{"formula": "rhombohedral copper chromium oxide CuCrO₂", "sg": "#166", "xc": "r2SCAN+U", "mean atomic volume [Å3/atom]": 11, "experimental value": "volume 10.91 Å³/atom (diffraction)"}
{"formula": "Y2Co3CuGe4", "sg": "P-4m2", "xc": "DFT-r2SCAN", "bare plasma frequency ωpl [eV]": 2.50, "Fermi velocity vF (rms) [×10⁵ m/s]": 2.73, "ρλ [×10⁻¹⁶ Ω m²]": 23.5, "minimum plasma frequency [eV]": 1.75, "max. plasma freq. [eV]": 2.80, "product of bulk resistivity and mean free path (ρ0λ) along the optimal axis [×10⁻¹⁶ Ω m²]": 19.5}
{"formula": "W3MoSe4S4", "sg": "P-6m2", "xc": "r2SCAN+rVV10", "Vzz(Mo) [×10²¹ V/m²]": -5.92, "asymmetry parameter η of the Mo EFG tensor": 0.00, "magnitude of the Mo quadrupole coupling constant [MHz]": 3.15, "Mo NQR frequency ν_NQR (highest line) [MHz]": 0.945}
{"formula": "orthorhombic yttrium bismuth arsenide Y₄Bi₃As", "sg": "#65", "xc": "r2SCAN+rVV10", "stiffness coefficient c11 [GPa]": 117, "stiffness coefficient c12 [GPa]": 19.8, "stiffness coefficient c13 [GPa]": 59.2, "stiffness coefficient c22 [GPa]": 156, "stiffness coefficient c23 [GPa]": 20.1, "stiffness coefficient c33 [GPa]": 115}
{"formula": "orthorhombic intermetallic V₄CrRu₃", "sg": "#47", "xc": "DFT-r2SCAN", "bare plasma frequency ωpl [eV]": 4.91, "Fermi velocity vF (rms) [×10⁵ m/s]": 3.94, "ρλ [×10⁻¹⁶ Ω m²]": 8.94, "minimum plasma frequency [eV]": 4.34, "max. plasma freq. [eV]": 5.32, "product of bulk resistivity and mean free path (ρ0λ) along the optimal axis [×10⁻¹⁶ Ω m²]": 7.60}
{"formula": "ScPaS4", "sg": "C2/m", "xc": "r2SCAN+rVV10", "energy above the hull (EAH) [meV per atom]": 54, "cohesive energy per atom [eV per atom]": 5.80, "mass density [g/cm³]": 4.47, "heat of formation with spin-orbit effects included [eV per atom]": -1.917}
{"formula": "monoclinic Y₂Mo₂Si₂C", "sg": "#12", "xc": "DFT-r2SCAN", "remark": "metallic, and in good metals electrons carry most of the heat", "bulk/shear modulus ratio": 1.87, "longitudinal sound velocity [km s⁻¹]": 6.49, "transverse elastic wave velocity vt [km s⁻¹]": 3.62, "vm [km s⁻¹]": 4.03, "Debye temperature θD [K]": 462, "lower limit of lattice thermal conductivity [W/mK]": 1.1}
{"formula": "triclinic C₁₅H₁₇N₅S₂", "sg": "#2", "xc": "r2SCAN+rVV10 shifted to the HSE06 gap", "refractive index at 589 nm in a direction 17° from the a axis": 1.73, "refractive index at 19° from [001] at a wavelength of 589 nm": 1.98, "refractive index at 589 nm for light polarized at 46° to b": 2.06}
{"formula": "trigonal barium rhodium oxide BaRh₂O₆", "sg": "#162", "xc": "DFT-r2SCAN", "Vzz(Ba) [×10²¹ V/m²]": -2.26, "asymmetry parameter η of the Ba EFG tensor": 0.00, "magnitude of the Ba quadrupole coupling constant [MHz]": 12.9, "Ba NQR frequency ν_NQR (highest line) [MHz]": 6.44, "Vzz(Rh) [×10²¹ V/m²]": -14.8, "asymmetry parameter η of the Rh EFG tensor": 0.00}
{"formula": "tetragonal intermetallic ScHfRhGa", "sg": "#99", "xc": "DFT-r2SCAN", "mean atomic volume [Å3/atom]": 18}
{"formula": "Ca4AuGa", "sg": "C2/c", "xc": "DFT-r2SCAN", "electronic density of states at the Fermi level N(EF) [per eV per atom]": 0.70}
{"formula": "monoclinic C₉H₆O₄", "sg": "#14", "xc": "r2SCAN+rVV10", "energy above the hull (EAH) [meV per atom]": 270, "cohesive energy per atom [eV per atom]": 5.33, "mass density [g/cm³]": 1.71}
{"formula": "tetragonal intermetallic TiFeNi₂", "sg": "#123", "xc": "DFT-r2SCAN", "Ti-3d N(EF) per eV per Ti atom": 0.31, "Fe-3d N(EF) per eV per Fe atom": 0.44, "Ni-3d N(EF) per eV per Ni atom": 0.34}
{"formula": "Cs4HfSe4", "sg": "I-42m", "xc": "r2SCAN+rVV10", "magnitude of the Hf quadrupole coupling constant [MHz]": 100, "Hf NQR frequency ν_NQR (highest line) [MHz]": 21.5, "Vzz(Se) [×10²¹ V/m²]": 0.34, "asymmetry parameter η of the Se EFG tensor": 0.78}
{"formula": "tetragonal cesium mercury tin bromide Cs₂Hg₂SnBr₄", "sg": "#139", "xc": "r2SCAN+rVV10", "computed Eg [eV]": 0.0}
{"formula": "cubic intermetallic ZrW₂", "sg": "#227", "xc": "DFT-r2SCAN", "CIELAB lightness": 82, "colour parameter a*": -1, "CIELAB b*": 0.00, "C* value in CIELAB color space": 1}
{"formula": "monoclinic calcium zinc oxide Ca₆Zn₂O", "sg": "#14", "xc": "DFT-r2SCAN", "saturation magnetization [T]": 0.003, "spin polarisation P(EF) [%]": -6}
{"formula": "cubic europium copper manganese oxide EuCu₃Mn₄O₁₂", "sg": "#204", "xc": "r2SCAN+U", "shear elastic modulus [GPa]": 102, "Young's modulus [GPa]": 264, "Poisson's coefficient ν": 0.29, "mass density [g/cm³]": 6.52, "bulk modulus under hydrostatic loading [GPa]": 214, "universal anisotropy index A^U": 0.00}
{"formula": "monoclinic AgTeS₂O₈", "sg": "#12", "xc": "r2SCAN+rVV10", "electron band mass [m_0]": 9.20}
{"formula": "monoclinic C₁₀H₁₂La₂O₁₆", "sg": "#14", "xc": "r2SCAN+rVV10", "shear elastic modulus [GPa]": 19.0, "Young's modulus [GPa]": 49.4, "Poisson's coefficient ν": 0.30, "mass density [g/cm³]": 2.79, "bulk modulus under hydrostatic loading [GPa]": 40.5, "universal anisotropy index A^U": 0.84}
{"formula": "Fe6GaB2", "sg": "Immm", "xc": "DFT-r2SCAN", "Fe-3d N(EF) per eV per Fe atom": 0.55, "Ga-4s N(EF) per eV per Ga atom": 0.028, "Ga-4p N(EF) per eV per Ga atom": 0.22, "B-2p N(EF) per eV per B atom": 0.16}
{"formula": "monoclinic intermetallic Mg₈PtGa₂", "sg": "#12", "xc": "DFT-r2SCAN", "imaginary part of the dielectric constant due to interband transitions at 3 eV": 10, "imaginary part of the dielectric constant due to interband transitions at 5 eV": 2.9}
{"formula": "tetragonal HfP₂S₈", "sg": "#118", "xc": "r2SCAN+rVV10", "mean atomic volume [Å3/atom]": 25}
{"formula": "GaSbS", "sg": "Cmc21", "xc": "DFT-HSE06", "computed SOC-corrected band gap [eV]": 0.00}